compound, symmetry, case, functional, result, observed
w-InN, -, at 3 GPa, PET-OMAD-S (machine-learned potential), isotropic shear modulus μ (Hill approximation) 48.24 GPa; polycrystalline Young's modulus (Hill) 130.4 GPa; C11 216.1 GPa; C12 121.2 GPa; C13 103.1 GPa; C33 226.8 GPa, "InN (P63mc): C11 = 225 GPa (film, grazing-incidence inelastic x-ray scattering), C13 = 108 GPa (film, grazing-incidence inelastic x-ray scattering), C33 = 265 GPa (film, grazing-incidence inelastic x-ray scattering); InN (wurtzite, P63mc) at ambient pressure: C12 = 104 GPa (300 K)"
K2SrC2O6, "R-3m, no. 166", -, MACE-MPA-0 (machine-learned potential), isotropic shear modulus μ (Hill approximation) 19.68 GPa; polycrystalline Young's modulus (Hill) 50.65 GPa; C11 100.2 GPa; C12 37.20 GPa; C13 20.72 GPa; C33 40.80 GPa, -
YLuPt2Sb2, "P-4m2, no. 115", -, PET-OMAD-S (machine-learned potential), isotropic shear modulus μ (Hill approximation) 52.85 GPa; polycrystalline Young's modulus (Hill) 135.5 GPa; maximum zone-centre phonon frequency ω_max of the modelled cell 199.3 cm^-1; mixing energy relative to YPtSb and LuPtSb in the F-43m structure 0.739 meV/atom; ν_VRH 0.282; v_L (polycrystal) 4.000 km s⁻¹, -
MoB2, P6/mmm, on the lattice of VB2, PET-MAD-S 1.6 (machine-learned potential), isotropic shear modulus μ (Hill approximation) 202.5 GPa; polycrystalline Young's modulus (Hill) 529.3 GPa; C11 676.0 GPa; C12 282.9 GPa; C13 381.2 GPa; C33 680.3 GPa, unstrained MoB2 (phase not stated): Young's modulus = 569 GPa
cubic Rb2S, -, -, PET-OMAD-S (machine-learned potential), isotropic shear modulus μ (Hill approximation) 7.35 GPa; polycrystalline Young's modulus (Hill) 19.56 GPa; C11 31.74 GPa; C12 13.08 GPa; C44 6.26 GPa; ν_VRH 0.331, -
TiSiO4, "I-4m2, no. 119", -, PET-OMat-S (machine-learned potential), isotropic shear modulus μ (Hill approximation) 88.59 GPa; polycrystalline Young's modulus (Hill) 232.1 GPa; C11 356.1 GPa; C12 122.5 GPa; C13 147.6 GPa; C33 287.3 GPa, -
SrCaS2, P4/mmm, -, PBEsol, isotropic shear modulus μ (Hill approximation) 37.47 GPa; polycrystalline Young's modulus (Hill) 92.17 GPa; maximum zone-centre phonon frequency ω_max of the modelled cell 251.7 cm^-1; mixing energy relative to CaS and SrS in the Fm-3m structure 30.07 meV/atom; ν_VRH 0.230; v_L (polycrystal) 5.754 km s⁻¹, -
NaZnAs, "P4/nmm, no. 129", -, PET-OMAD-S (machine-learned potential), isotropic shear modulus μ (Hill approximation) 22.62 GPa; polycrystalline Young's modulus (Hill) 57.05 GPa; C11 89.65 GPa; C12 17.94 GPa; C13 20.43 GPa; C33 64.78 GPa, -
KYS2, "R-3m, no. 166", -, PET-OMAD-S (machine-learned potential), isotropic shear modulus μ (Hill approximation) 28.94 GPa; polycrystalline Young's modulus (Hill) 71.26 GPa; C11 92.31 GPa; C12 22.79 GPa; C13 24.10 GPa; C33 72.68 GPa, -
BeHfSi, "P63/mmc, no. 194", -, PBEsol, isotropic shear modulus μ (Hill approximation) 125.8 GPa; polycrystalline Young's modulus (Hill) 297.2 GPa; C11 325.5 GPa; C12 75.56 GPa; C13 87.31 GPa; C33 252.8 GPa, -
BaAlGeH, P3m1, -0.8% uniaxial strain along [0001], PBEsol, isotropic shear modulus μ (Hill approximation) 40.53 GPa; polycrystalline Young's modulus (Hill) 96.41 GPa; C11 130.8 GPa; C12 29.92 GPa; C13 27.16 GPa, -
BaHg, "Pm-3m, no. 221", -, PET-OMAD-S (machine-learned potential), isotropic shear modulus μ (Hill approximation) 14.06 GPa; polycrystalline Young's modulus (Hill) 35.88 GPa; C11 41.98 GPa; C12 18.98 GPa; C44 16.09 GPa; ν_VRH 0.276, -
TaP, "Fdd2, no. 43", -, PBEsol, isotropic shear modulus μ (Hill approximation) 130.2 GPa; polycrystalline Young's modulus (Hill) 326.3 GPa; ν_VRH 0.253; v_L (polycrystal) 5.882 km s⁻¹; polycrystalline transverse sound velocity 3.382 km s⁻¹; θ_D^el 448.9 K, -
Ta2VN3, "P-6, no. 174", -, r²SCAN, isotropic shear modulus μ (Hill approximation) 180.5 GPa; polycrystalline Young's modulus (Hill) 450.7 GPa; C11 527.4 GPa; C12 218.7 GPa; C13 134.2 GPa; C33 660.4 GPa, -
YLu3Ni4Sb4, P-43m, -, PET-OMAD-S (machine-learned potential), isotropic shear modulus μ (Hill approximation) 54.90 GPa; polycrystalline Young's modulus (Hill) 140.3 GPa; maximum zone-centre phonon frequency ω_max of the modelled cell 214.1 cm^-1; mixing energy relative to LuNiSb and YNiSb in the F-43m structure 2.658 meV/atom; ν_VRH 0.278; v_L (polycrystal) 4.400 km s⁻¹, -
ZrTiO4, I41/amd, -, PBEsol, isotropic shear modulus μ (Hill approximation) 54.92 GPa; polycrystalline Young's modulus (Hill) 151.0 GPa; C11 333.8 GPa; C12 113.6 GPa; C13 135.8 GPa, "ZrTiO4 (alloy, Pbcn): Young's modulus = 161 GPa (impulse excitation on ceramics of several porosities)"